formula & space group & functional & volume [Å³/atom] & experimental value \\
\hline
NaOH & Cmc21 & r2SCAN+rVV10 & 9.6 & NaOH (P21/m): volume 10.98 Å³/atom (diffraction) \\